| crystal | symmetry | functional | remark | result | observed |
|---|---|---|---|---|---|
| K4Mn5Fe3As8 | No. 21 | r2SCAN | - | maximum local magnetic moment 3.94 μB; magnetisation μ_0M 0.00 T; absolute spin polarisation at the Fermi level 5 % | - |
| KCrSe2 | No. 227 | PBE | - | maximum local magnetic moment 3.01 μB; magnetisation μ_0M 0.37 T; FM stabilisation energy against the most favourable competing order 38 meV per magnetic atom | KCrSe2 (R-3m): saturation moment per atom 0.6825 μB (in a saturating field, 2 K, vibrating-sample magnetometry) |
| potassium tetrafluorocuprate(II) | No. 64 | PBE | - | maximum local magnetic moment 0.71 μB; magnetisation μ_0M 0.10 T; FM stabilisation energy against the most favourable competing order 0.0 meV per magnetic atom | - |
| U2MoO7(PO4) | No. 119 | r2SCAN | the magnetic order is undecided | maximum local magnetic moment 0.38 μB; magnetisation μ_0M 0.04 T; absolute spin polarisation at the Fermi level 100 %; FM stabilisation energy against the most favourable competing order 0.0 meV per magnetic atom | - |
| KCrCl3 | No. 72 | r²SCAN+U | - | maximum local magnetic moment 3.48 μB; magnetisation μ_0M 0.38 T; FM stabilisation energy against the most favourable competing order 13 meV per magnetic atom | - |
| U3CS | No. 63 | r2SCAN | - | maximum local magnetic moment 2.03 μB; magnetisation μ_0M 0.00 T; absolute spin polarisation at the Fermi level 0.0 %; FM stabilisation energy against the most favourable competing order -47 meV per magnetic atom | - |
| K4V5O14 | No. 5 | r²SCAN+rVV10 | the magnetic order is undecided | maximum local magnetic moment 0.59 μB; magnetisation μ_0M 0.03 T | - |
| KGdGeTe4 | No. 4 | r²SCAN+rVV10 | the magnetic order is undecided | maximum local magnetic moment 7.05 μB; magnetisation μ_0M 0.00 T; FM stabilisation energy against the most favourable competing order 0.0 meV per magnetic atom | - |
| BaLaMn2O6 | P4/mmm | r2SCAN | - | maximum local magnetic moment 2.99 μB; magnetisation μ_0M 0.69 T; absolute spin polarisation at the Fermi level 100 %; FM stabilisation energy against the most favourable competing order 6 meV per magnetic atom | saturation moment per atom 0.6 μB (A-site ordered perovskite, tetragonal, in 5 T field, magnetization) |
| Cs2MnPdF6 | Fm-3m | r2SCAN | - | maximum local magnetic moment 4.29 μB; magnetisation μ_0M 0.49 T | - |
| UAsP | P4/nmm | r2SCAN | - | maximum local magnetic moment 1.80 μB; magnetisation μ_0M 0.00 T; absolute spin polarisation at the Fermi level 0.0 %; FM stabilisation energy against the most favourable competing order -9.5 meV per magnetic atom | - |
| FeVMoO7 | No. 146 | r²SCAN+U | - | maximum local magnetic moment 3.99 μB; magnetisation μ_0M 0.00 T; FM stabilisation energy against the most favourable competing order -5 meV per magnetic atom | FeVMoO7 (P-1): ordered moment 4 μB (for Fe, at 4 K, by neutron diffraction) |
| NaFe2Ni3 | No. 191 | r2SCAN | - | maximum local magnetic moment 3.06 μB; magnetisation μ_0M 1.11 T; absolute spin polarisation at the Fermi level 69 %; FM stabilisation energy against the most favourable competing order 52 meV per magnetic atom | - |
| MnCr2Se4 | No. 227 | r2SCAN | - | maximum local magnetic moment 4.24 μB; magnetisation μ_0M 0.85 T; FM stabilisation energy against the most favourable competing order 34 meV per magnetic atom | - |
| Ni3S2 | Cmcm | r2SCAN | - | maximum local magnetic moment 0.73 μB; magnetisation μ_0M 0.00 T; absolute spin polarisation at the Fermi level 0.0 %; FM stabilisation energy against the most favourable competing order -41 meV per magnetic atom | - |
| calcite-type nickel carbonate | - | r²SCAN+U | - | maximum local magnetic moment 1.72 μB; magnetisation μ_0M 0.00 T; FM stabilisation energy against the most favourable competing order -4 meV per magnetic atom | ordered moment 1.9 μB (for Ni, at 4.5 K, by neutron diffraction, on a powder) |
| Eu3SnI8 | P1 | r²SCAN+rVV10 | the magnetic order is undecided | maximum local magnetic moment 6.94 μB; magnetisation μ_0M 0.51 T; FM stabilisation energy against the most favourable competing order 1 meV per magnetic atom | - |
| Pb2NiMnO6 | No. 146 | r²SCAN+U | - | maximum local magnetic moment 2.68 μB; magnetisation μ_0M 0.49 T; FM stabilisation energy against the most favourable competing order 3 meV per magnetic atom | - |
| NaThPo2 | No. 225 | r²SCAN+rVV10 | - | maximum local magnetic moment 0.44 μB; magnetisation μ_0M 0.09 T; absolute spin polarisation at the Fermi level 88 %; FM stabilisation energy against the most favourable competing order 10 meV per magnetic atom | - |
| CaMn2 | P63/mmc | r2SCAN | - | maximum local magnetic moment 4.24 μB; magnetisation μ_0M 0.00 T; absolute spin polarisation at the Fermi level 0.0 %; FM stabilisation energy against the most favourable competing order -239 meV per magnetic atom | - |
| CoCr3S6 | No. 148 | r2SCAN | - | maximum local magnetic moment 2.62 μB; magnetisation μ_0M 0.21 T; FM stabilisation energy against the most favourable competing order -22 meV per magnetic atom | - |
| Rb3Mn3O2F8 | No. 38 | r²SCAN+U | the magnetic order is undecided | maximum local magnetic moment 3.23 μB; magnetisation μ_0M 0.20 T; FM stabilisation energy against the most favourable competing order -84 meV per magnetic atom | - |
| Mn2Fe2N | No. 123 | r2SCAN | - | maximum local magnetic moment 3.08 μB; magnetisation μ_0M 2.46 T; absolute spin polarisation at the Fermi level 40 %; FM stabilisation energy against the most favourable competing order 63 meV per magnetic atom | - |
| rock-salt chromium(II) sulfide | - | r²SCAN+rVV10 | - | maximum local magnetic moment 3.44 μB; magnetisation μ_0M 0.00 T; absolute spin polarisation at the Fermi level 0.0 %; FM stabilisation energy against the most favourable competing order -77 meV per magnetic atom | CrS (monoclinic, C2/c): ordered moment 3.4 μB (for Cr, neutron diffraction) |